{"compound": "SnBiSbTe4", "space_group": "R-3m, No. 166", "system": "2D slab, 1-layer", "method": "LDA", "CBM depth below vacuum [eV]": 4.49}
{"compound": "PtSSe", "system": "2D slab", "method": "PBEsol", "remark": "doubtful", "CBM depth below vacuum [eV]": 4.79}
{"compound": "cadmium monoxide (CdO)", "space_group": "Fm-3m, No. 225", "system": "(001) surface plane, 7.1-Å-thick slab", "method": "r²SCAN", "CBM depth below vacuum [eV]": 4.72}
{"compound": "VSnO4", "space_group": "Cmmm", "system": "(100) surface, 13.0 Å film", "method": "PBEsol", "CBM depth below vacuum [eV]": 6.31}
{"compound": "zinc germanium dinitride (ZnGeN2)", "space_group": "R3m, No. 160", "system": "(11-20) surface plane, 9.7-Å-thick slab", "method": "PBE", "CBM depth below vacuum [eV]": 5.05}
{"compound": "gallium mononitride (GaN)", "system": "(110)-cut slab, t ≈ 10 Å, outermost Ga atoms replaced with In", "method": "HSE06@PBE", "CBM depth below vacuum [eV]": 4.32}
{"compound": "hexagonal zinc telluride", "space_group": "P63mc, No. 186", "system": "(11-20) surface plane, 8.6-Å-thick slab", "measured": "ZnTe (zincblende, F-43m): electron affinity 3.53 eV (300 K)", "method": "AM05", "CBM depth below vacuum [eV]": 2.94}
{"compound": "WMo2S6", "space_group": "Cm, No. 8", "system": "2D slab, layer count 2", "method": "LDA", "remark": "doubtful", "CBM depth below vacuum [eV]": 4.36}
{"compound": "BC8 elemental tin", "system": "(110) surface plane, 8.4 Å thick hydrogen-passivated film", "method": "PBEsol", "CBM depth below vacuum [eV]": 4.33}
{"compound": "In5GaTe6", "system": "2D slab", "method": "HSE06@PBE", "CBM depth below vacuum [eV]": 3.55}
{"compound": "gallium bismide (GaBi)", "system": "(110)-cut slab, t ≈ 11 Å, outermost Bi atoms replaced with Sb", "method": "PBE+D3(BJ)", "CBM depth below vacuum [eV]": 4.14}
{"compound": "ordered MoS1.5Se0.5", "space_group": "C2/m, No. 12", "system": "2D slab, layer count 2", "method": "PBE+D3(BJ)", "CBM depth below vacuum [eV]": 3.93}
{"compound": "ordered AlP0.5As0.5", "space_group": "P3m1, No. 156", "system": "(11-20) surface plane, 11.9-Å-thick slab", "method": "HSE06", "CBM depth below vacuum [eV]": 3.63}
{"compound": "GaAl3Sb4", "space_group": "R3m", "system": "(11-20) surface, 4.4 Å film", "method": "r²SCAN+D3(BJ)", "CBM depth below vacuum [eV]": 3.71}
{"compound": "ditantalum pentoxide (Ta2O5)", "space_group": "Pmmn, No. 59", "system": "(010) surface plane, 13.0-Å-thick slab", "measured": "Ta2O5 (phase not stated): electron affinity 3.3 eV", "method": "HSE06@PBE", "CBM depth below vacuum [eV]": 4.04}
{"compound": "GaAlAs2", "space_group": "Cm", "system": "(010) surface, 8.0 Å film", "method": "PBE", "CBM depth below vacuum [eV]": 3.97}
{"compound": "tetragonal strontium hafnium oxide", "space_group": "I4/mcm, No. 140", "system": "(100) surface plane, 8.6-Å-thick slab", "method": "PBEsol", "CBM depth below vacuum [eV]": 2.32}
{"compound": "Ga2NP", "space_group": "Pmn21, No. 31", "system": "(100) surface plane, 7.0-Å-thick slab", "method": "PW91", "CBM depth below vacuum [eV]": 3.65}
{"compound": "HgZn2Se3", "space_group": "Imm2", "system": "(100) surface, 8.2 Å film", "method": "PBE+D3(BJ)", "CBM depth below vacuum [eV]": 4.19}
{"compound": "ordered LiCl0.5Br0.5", "space_group": "P3m1, No. 156", "system": "(11-20) surface plane, 12.0-Å-thick slab", "method": "HSE06", "CBM depth below vacuum [eV]": 1.58}
{"compound": "wurtzite HgSe", "space_group": "P63mc", "system": "(10-10) surface, 11.3 Å film", "method": "PBEsol", "CBM depth below vacuum [eV]": 4.99}
{"compound": "InSe", "space_group": "Pnnm", "system": "(001) surface, 10.3 Å film", "measured": "InSe (layered, R3m): electron affinity 4.45 eV (few layers)", "method": "PBEsol", "CBM depth below vacuum [eV]": 4.82}
{"compound": "InAl2Sb3", "space_group": "Imm2", "system": "(010) surface, 13.5 Å film", "method": "PBE", "CBM depth below vacuum [eV]": 4.03}
{"compound": "CuPt-ordered In0.5Al0.5P", "space_group": "R3m, No. 160", "system": "(11-20) surface plane, 6.0-Å-thick slab", "method": "PBE", "CBM depth below vacuum [eV]": 4.96}